First-principles data

Q: What does r²SCAN+rVV10 give for Ti4GaSn [P-6m2]?
A: The ΔH_f is -0.42 eV per atom.

Task: estimate the HSE06 result for Tm2O2S [P-3m1].
Answer: HSE06 lattice thermal conductivity in the a direction at 300 K from the phonon BTE 16.64 W/mK, lattice contribution to the thermal conductivity along b at 300 K (Boltzmann transport, HSE06 hybrid functional) 16.64 W/mK, phonon thermal conductivity along c at 300 K from Boltzmann transport calculations with the HSE06 hybrid functional 10.77 W/mK, thermal-conductivity-weighted median phonon mean free path at 300 K from HSE06 BTE calculations 52.0 nm, directionally averaged lattice thermal conductivity κ_L of the isotopically pure crystal at 300 K from the HSE06 phonon BTE 14.72 W/mK and relative contribution of four-phonon processes to the scattering of heat-carrying modes at 300 K, from the Boltzmann transport equation with HSE06 4.3 %

Q: What does r²SCAN+U give for scheelite CaWO4?
A: The mass per unit volume is 6.13 g/cm³ and the energy relative to competing phases is -127 meV atom⁻¹.
In the lab, it shows a density of 6.062 g/cm³ (scheelite).

Q: What does AMSET without the carriers' screening of phonons (r²SCAN's bands fitted to HSE06's, with spin-orbit coupling) give for Cu2MgGeTe4 [I-42m]?
A: The n-type carrier mobility at 600 K computed with AMSET is 152 cm2/V·s, the S (AMSET, n_e = 10¹⁹ cm⁻³, T = 600 K) is -308 μV/K, the μ_e (AMSET, 600 K, second-best axis) is 165 cm2/V·s, the inverse electron lifetime due to polar phonons in the impurity-free crystal at 600 K is 22.8 per ps, the relative contribution of polar optical phonons to electron scattering in the pure crystal at 600 K is 78 % and the best-to-worst-axis S²σ ratio at 600 K from AMSET, at the electron concentration that maximizes the best-axis S²σ is 1.9.

Task: estimate the r²SCAN+rVV10 result for orthorhombic MoGe2(001) surface.
Answer: work function 4.80 eV

Task: estimate the r²SCAN+rVV10 result for NaAsTe2 [R-3m].
Answer: mass per unit volume 5.21 g/cm³, energy relative to competing phases 40 meV atom⁻¹ and atomization energy per atom 2.71 eV per atom

Q: What does at 0 K, r²SCAN+rVV10 give for kesterite Cu2ZnSiTe4?
A: The max. clamped EO coefficient r_ij is 5.59 pm/V, the largest product of refractive index cubed and clamped Pockels coefficient is 203.4 pm/V and the best-direction ratio of clamped n³r to the dielectric constant along the field is 16.42 pm/V.

Task: estimate the r2SCAN result for the (001) surface of beta-Cu2V2O7 [C2/c].
Answer: specific surface energy 0.65 J/m2

Task: estimate the phonons at Γ and the response to a field (r²SCAN) result for SrB2O4 [Pbcn].
Answer: DC dielectric constant specified in the AMSET settings 6.3 and ħω_po 50 meV

Q: What does r2SCAN give for NaPd2AuSi2 [Imma]?
A: The bulk modulus is 113 GPa.

Task: estimate the r2SCAN result for MgSn2O5 [Cc] (temperature: 300).
Answer: c-axis lattice thermal conductivity at 300 K from the Boltzmann transport equation with r2SCAN 9.96 W/mK

Task: estimate the r2SCAN result for Sc12Ni6Bi [R-3].
Answer: imaginary part of the interband dielectric function averaged over 800–2500 nm 35.8, volume-normalized absorption cross-section of a small spherical particle in water, averaged over λ = 700–1350 nm 5.5 μm² per μm³ and volume-normalized absorption cross-section of a small spherical particle in water, averaged over λ = 400–700 nm 15.7 μm² per μm³

Task: estimate the r2SCAN result for Mg4Pt2GaGe [P-4m2].
Answer: plasma frequency anisotropy ω_p,mid/ω_p,max along the principal axes 1, solar absorptivity of a planar surface 41 %, T_vis (daylight, 10 nm thick film) 20 %, −ε_1/ε_2 at 633 nm 0.00, reflectance at 633 nm 55 % and difference in %R between polarizations (λ = 633 nm) 11 points

Task: estimate the r2SCAN result for Ac6IrO12 [R-3] (remark: without scattering by spins).
Answer: κ_L along a at 300 K (BTE, r2SCAN) 3.21 W/mK, b-axis lattice thermal conductivity at 300 K from the Boltzmann transport equation with r2SCAN 3.21 W/mK, c-axis lattice thermal conductivity at 300 K from the Boltzmann transport equation with r2SCAN 3.75 W/mK, r2SCAN-BTE orientationally averaged lattice thermal conductivity at 300 K in the isotopically pure limit 3.39 W/mK and κ_L along the highest-κ direction at 300 K (r2SCAN, BTE) 3.75 W/mK

Task: estimate the r2SCAN result for ZnAlAsSe [Pmm2].
Answer: mass per unit volume 4.48 g/cm³ and atomization energy per atom 3.31 eV per atom

Q: What does r2SCAN give for orthorhombic SrPbO3 [Pnma]?
A: The calculated E_g is 1.00 eV.
Experimentally, SrPbO3 (Pnma) has a band gap of 1.76 eV (optical).

Q: What does r²SCAN+rVV10 give for Rh [Fm-3m]?
A: The shear modulus μ is 170 GPa and the E is 428 GPa.
Experimentally, it has a shear modulus of 154.2 GPa (single crystal, Voigt average of elastic constants measured at room temperature) and a Young's modulus of 379 GPa (fcc, 293 K).

Task: estimate the r2SCAN result for W2Co3P [P63/mmc].
Answer: calculated E_g 0.00 eV

Task: estimate the r²SCAN, for the best-conducting or the mean polarisation result for Sr2PdGa [R3m] (remark: above a zero of ε1 at 4.32 eV that is too damped to count).
Answer: lowest plasmon energy for the electric field along the most conductive direction or averaged over directions 6.82 eV

Q: What does Meep, on r²SCAN+rVV10 give for Sc5Au3 [P63/mcm]?
A: The wire-grid PER at 365 nm is 22.6 dB and the transmission of the wire grid at 365 nm is 65 %.

Task: estimate the r2SCAN result for Ba2Au7In12(20-21) surface [P-6].
Answer: specific surface energy 0.58 J/m2

Q: What does HSE06 give for alpha-CF4 [C2/c]?
A: The calculated smallest valence-to-conduction band separation at the same k-point is 11.79 eV.

Task: estimate the r2SCAN result for the (211) surface of Fe5Ge2B [I4/mcm].
Answer: specific surface energy 1.30 J/m2

Task: estimate the r2SCAN result for tetragonal NaTaO3(102) surface [P4/mbm].
Answer: specific surface energy 1.07 J/m2